Hf2ZrTiO8 (space group Pmm2) by HSEsol => computed maximum bandgap in the neighbourhood of the Fermi energy 3.521 eV, computed HOMO-LUMO gap 3.521 eV
monoclinic HfZrO₄ (space group P2₁/m, no. 11), neutral Hf monovacancy (V_Hf), 24-atom host supercell by HSE06@PBE => computed maximum bandgap in the neighbourhood of the Fermi energy 2.708 eV, computed HOMO-LUMO gap 2.250 eV, net spin magnetic moment per cell 2 Bohr magnetons, maximum spin magnetic moment on a single atom 0.686 Bohr magnetons
monoclinic SnC₃O₈ (space group C2, no. 5) by PW91 => computed maximum bandgap in the neighbourhood of the Fermi energy 2.886 eV, computed HOMO-LUMO gap 2.886 eV
β-cristobalite SiO2 (space group I-42d) by DFT-PBEsol => computed maximum bandgap in the neighbourhood of the Fermi energy 5.778 eV, computed HOMO-LUMO gap 5.778 eV [lab value: SiO2 (quartz, P3121): band gap 9.0 eV (approximate)]
rhombohedral Y₂O₃ (space group R3̄c, no. 167) by HSE06@PBE => computed maximum bandgap in the neighbourhood of the Fermi energy 6.129 eV, computed HOMO-LUMO gap 6.129 eV [lab value: Y2O3 (bixbyite, Ia-3): band gap 5.5 eV]
YScAl4N6 (space group Cm), neutral N vacancy (site 2 of 4), 36-atom cell by DFT-PBEsol => computed maximum bandgap in the neighbourhood of the Fermi energy 1.824 eV, computed HOMO-LUMO gap 0.000 eV
AlInGaPSb2 (space group P21) by HSE06@PBE => computed maximum bandgap in the neighbourhood of the Fermi energy 0.801 eV, computed HOMO-LUMO gap 0.801 eV
ScLuAl2O6 (space group P-3m1), Cl substituting for O (site 1 of 3), 1 in 18 by PBE+rVV10L => computed maximum bandgap in the neighbourhood of the Fermi energy 3.626 eV, computed HOMO-LUMO gap 0.000 eV
tetragonal B₂PN (space group P4̄m2, no. 115) by PW91 => computed maximum bandgap in the neighbourhood of the Fermi energy 0.534 eV, computed HOMO-LUMO gap 0.534 eV
monoclinic GeSi₄ (space group C2/m, no. 12), As replacing Ge (As_Ge), 1/6 substitution by DFT-PBEsol => computed maximum bandgap in the neighbourhood of the Fermi energy 0.431 eV, computed HOMO-LUMO gap 0.000 eV [lab value: Si0.8Ge0.2 (alloy, amorphous): optical gap 1.62 eV (film, hydrogenated (a-Si1-xGex:H), glow discharge)]
rhombohedral Si₂GeSn (space group R3m, no. 160), Mg replacing Sn (Mg_Sn), 1/7 substitution by LAK => computed maximum bandgap in the neighbourhood of the Fermi energy 0.216 eV, computed HOMO-LUMO gap 0.000 eV
ZrO2 (space group P-3m1), N substituting for O, 8.33% N by PBE+D3(BJ) => computed maximum bandgap in the neighbourhood of the Fermi energy 2.500 eV, computed HOMO-LUMO gap 0.406 eV [lab value: undoped ZrO2 (phase not stated): band gap 5.8 eV (indirect)]